First-principles data

HSE06 hybrid DFT run on silicon(IV) sulfide in I-42d, no. 122 finished: cell volume per atom = 45 Å3/atom; vs experimental value: SiS2 (Ibam): volume = 24.65 Å³/atom (diffraction)
r2SCAN meta-GGA run on Ta2NbRu in Fm-3m, no. 225 finished: ρ_calc = 13.93 g/cm3, energy relative to competing phases = 20 meV atom⁻¹, cohesion energy = 7.45 eV/atom, DOS(E_F) = 0.59 per eV per atom
r2SCAN meta-GGA run on lutetium oxysulphide in P-3m1, no. 164 finished: cell volume per atom = 16 Å3/atom
r2SCAN+U, scaled to measurement run on Ca6ZrO8 in Fm-3m, no. 225 finished: Mn²⁺ emission energy (r2SCAN+U) = 2.04 eV
r2SCAN meta-GGA run on SrAlSi in P-6m2, no. 187 finished: formation energy = -0.5 eV/atom
r2SCAN meta-GGA run on CsMg6Ti11Cd3ZnB30 in P31m, no. 157 finished: net magnetization = 0.0 μB per atom
r2SCAN meta-GGA run on Np2P2H in Ibam, (010) surface finished: molecular NH3 adsorption energy (DFT, r2SCAN) = -0.79 eV
r2SCAN+rVV10 run on Ta8InTe in P42/m finished: cell volume per atom = 18 Å3/atom